SRH generation in a device model with HSE06 levels and capture coefficients predicts that Ca in a 400 nm thick Ga₂₀In₁₆N₃₆ layer doped to 3 × 10¹⁶ cm⁻³ has a log10 of the dark current density of -23.9 A/cm².

In experiments on CuMg2 (Fddd), the volume is 18.22 Å³/atom (diffraction). DFT (r2SCAN) gives CuMg₂ (Fddd) an average volume per atom of 17.7 Å³/atom.

hybrid DFT (HSE06) predicts that ZrNI (zirconium nitride iodide) (R-3m) has a calculated minimum direct energy gap of 2.74 eV.

VASP (PBEsol with hybrid band edges) predicts that 10^18.3 cm⁻³ Li-doped ZnTe from growth at 925 °C and anion share 1 has a base-10 logarithm of the hole concentration per cm³ of 18.11, a log₁₀ solid solubility (cm⁻³) of 20.95 and a dopant chemical potential relative to saturation of -0.571 eV.

r²SCAN+rVV10 predicts that MgCaRb₂Cl₆ (P-3m1) has an average volume per atom of 28.4 Å³/atom.

DFT (r2SCAN) gives VNb₄Si₃ (P-31m) an average volume per atom of 15.4 Å³/atom.

DFT (r2SCAN) gives SiC: 4H-SiC with 1 C, 2 N and 1 P added, and 3 Si removed, structure de6a53 an energy difference ΔE with respect to the starting configuration of -1.76 eV.

r²SCAN+rVV10 predicts that PdSe (R-3m) has an exfoliation energy normalised by in-plane area of 43.6 meV Å⁻² and an exfoliation energy without dispersion correction of 21.5 meV Å⁻².

mBJ gives Ir₂ZnSe₄ (Fd-3m) a calculated offset of the smallest direct gap above E_g from the modified Becke–Johnson (mBJ) potential of 0.03 eV.

r²SCAN+rVV10 predicts that KSnCl₃ (potassium trichlorostannate) (Cmc2₁) has a stabilisation energy of the self-trapped hole relative to the delocalised hole of 1.00 eV and a depth of the in-gap state of the self-trapped hole of 2.38 eV.

hybrid DFT (HSE06) gives KYTe2 (R-3m) a calculated energy gap of 1.97 eV.

band alignment in G0W0 (on r²SCAN's bands) predicts that the (001) surface of LuOI (P4/nmm) has a G0W0 ionization potential of 7.68 eV and an electron affinity χ of the lowest-energy surface from G_0W_0 of 2.53 eV.

DFT (r2SCAN) gives Ca₂PN₃ (Cmc2₁) a net magnetic moment μ of 0.00 μB per atom.

DFT (r2SCAN) predicts that Cu₃Mg₄Sb₄(100) surface (P-43m) has a WF of 4.25 eV.

Our DFT code (PBEsol) predicts that Si: silicon with 2 C and 1 F added, structure a762d8 has an energy difference ΔE with respect to the starting configuration of -3.41 eV.

DFT (r2SCAN) gives Co₂AcP₂ (I4/mmm) an average volume per atom of 16.9 Å³/atom.

DFT-PBE predicts that Au₃La₂BaGe₃ (P-6m2) has a volumetric mass density of 8.78 g cm⁻³, an energy above the convex hull of competing phases of -7 meV/atom, an E_coh of 4.23 eV atom⁻¹ and a total DOS at the Fermi energy of 0.41 per eV per atom.

DFT (r2SCAN) predicts that BaSn3O4 (P-62c) has an enthalpy of formation of -1.86 eV atom⁻¹.

DFT-PBEsol predicts that Al₃InAs₄/Al₃GaAs₂Sb₂ (anion first, ε = +0% in Al₃GaAs₂Sb₂) has a strain magnitude in the barrier of 2.27 %.

VASP (PBEsol) predicts that SnSe, doped with 10^17.5 cm⁻³ Li, grown at 400 °C with anion share 1 has a base-10 logarithm of the hole concentration per cm³ of 19.84, an E_A − E_V of 0.00087 eV, a log₁₀ solid solubility (cm⁻³) of 20.26 and a dopant chemical potential relative to saturation of -0.455 eV.

HSE06, with the vacuum from r²SCAN+rVV10 gives Tl₃SeBr(001) surface (Pnma) a HSE06 depth of the valence band maximum below the vacuum level of 4.17 eV and a hybrid-functional (HSE06) electron affinity at the most stable facet of 3.04 eV.

VASP (PBEsol) gives Ge, doped with 10^20.07 cm⁻³ Ga, grown at 800 °C (remark: an upper limit) a log10 of the compensating charge concentration in cm⁻³ of 12.

DFT (r2SCAN) gives Ru₂B₄H (P-6m2) (spin-unpolarized) an average volume per atom of 8.1 Å³/atom.

Our DFT code (r²SCAN) predicts that WS2, doped with 10^20 cm⁻³ Ta, grown at 900 °C with anion share 0.6 (remark: an upper limit) has a log10 of the compensating charge concentration in cm⁻³ of 12.